Cs2NaTa3O9 (space group P-3m1) was studied in GGA-PBEsol (remark: without LO-TO splitting), where its highest Γ-point phonon frequency equals 829 cm⁻¹.

InO4Ta (space group Cmmm, No. 65) was studied in r²SCAN (remark: without LO-TO splitting), where its highest Γ-point phonon frequency equals 812 cm⁻¹. As measured, InO4Ta (P2/c) has a highest zone-centre phonon of 829 cm⁻¹ (powder, Raman scattering).

Sr2SnI6 (space group C2/m) was studied in DFT-LDA (remark: without LO-TO splitting), where its highest Γ-point phonon frequency equals 153 cm⁻¹.

Within GGA-PBEsol, Sc4AuGa3 (space group P4/mmm) (remark: without LO-TO splitting) is found to have a highest Γ-point phonon frequency of 269 cm⁻¹.